Simulation summary

Compound  Space group  System  Theory  Volume [Å³ per atom]  observed
Al1 As2 Ga5 P4  P3m1  +0.8% [11-20] uniaxial strain  GFN1-xTB (tight binding)  23.9  -
Mg4CdSe5  R3m  -  r²SCAN  26.7  -
Cu2 Hf1 Sb4 Sr1  P4mm  -  PET-MAD-S 1.6 (machine-learned potential)  23.0  -
ordered Mg₀.₂₅Zn₀.₇₅O  P3m1  -1% [0001] uniaxial strain  rigid-ion Morse (force field)  11.7  -
SnTiN2  R-3m  -  MACE-MPA-0 (machine-learned potential)  12.9  -
CdI2-type magnesium bromide  -  -  PET-OMat-S+D3(BJ) (machine-learned potential)  26.3  -
zinc phosphide (Zn₃P₂)  Pn-3m  -  PBE+D3  17.8  Zn3P2 (P42/nmc): volume 18.59 Å³/atom (diffraction)
ScTaInC  P-6m2  -  PBEsol  16.3  -
Mo  Im-3m  -  r²SCAN  15.7  volume 15.59 Å³/atom (diffraction)
Hf2 Ir1 Si4 Ti1  Pm  -2.25% [010] uniaxial strain  r²SCAN  15.5  -
Hg1 Mg5 Te6  Cm  -  PBEsol  33.6  -
L10 FeNi  -  -  AM05  10.7  volume 11.49 Å³/atom (diffraction)
hexagonal close-packed rhodium  -  -  PBEsol  13.5  Rh (Fm-3m): volume 13.75 Å³/atom (diffraction)
Pd5 Zn5 Zr2  Cm  under biaxial strain of +0.8% in the (001) plane  PET-OMat-S (machine-learned potential)  16.5  -
Ge1 O6 Si2  C222  under biaxial strain of -0.8% in the (001) plane  rigid-ion Morse (force field)  14.8  -
ordered InP₀.₅As₀.₅  P-4m2  -1% [001] uniaxial strain  LDA  26.2  -
O6 Ti1 Y3  P-62m  under biaxial strain of +2% in the (0001) plane  MACE-MPA-0 (machine-learned potential)  18.0  -
Au1 Pd1  Pm-3m  -  r²SCAN  16.3  -
delta′-niobium nitride  -  under biaxial strain of -1% in the (11-20) plane  PET-OMAD-S (machine-learned potential)  10.3  unstrained NbN (P63/mmc): volume 10.55 Å³/atom (diffraction)
marcasite-type osmium diphosphide  Pnnm  -  CHGNet 0.3.0+D3(BJ) (machine-learned potential)  14.4  volume 14.45 Å³/atom (120 K, diffraction)
hcp hafnium  -  -  TPSS  21.9  volume 22.35 Å³/atom (diffraction)
O24 V1 Zr11  Pmm2  -  PBE  11.4  -
Si2 Ta1 Zr1  P2₁/m  -  PBEsol  16.0  -
ordered Ga₀.₇₅In₀.₂₅N  P3m1  -  PET-MAD-S 1.6+D3(BJ) (machine-learned potential)  12.3  -
ordered Sc₀.₅Al₀.₅N  R-3m  -  r²SCAN  9.8  -
In2Te5  I4/m  -  PET-OMAD-S (machine-learned potential)  33.2  In2Te5 (C2/c): volume 35.19 Å³/atom (diffraction)
InGe  P63/mmc  -  PET-MAD-S 1.6 (machine-learned potential)  24.0  -
Al1 As3 Ga1 In1  P1  -  PET-OMAD-S (machine-learned potential)  24.5  -
Ca1 Hf2 O6 Sr1  P4/mmm  -  PBEsol  13.6  -
FeB-type titanium monosilicide  Pnma  -  PBEsol  14.5  -
ordered W₀.₂₅Mo₀.₇₅S₂  Cm  -1% [010] uniaxial strain  PBE+D3(BJ)  17.1  -
InGaN2  Pmc21  -0.5% uniaxial strain along [001]  PET-MAD-S 1.6+D3(BJ) (machine-learned potential)  13.2  -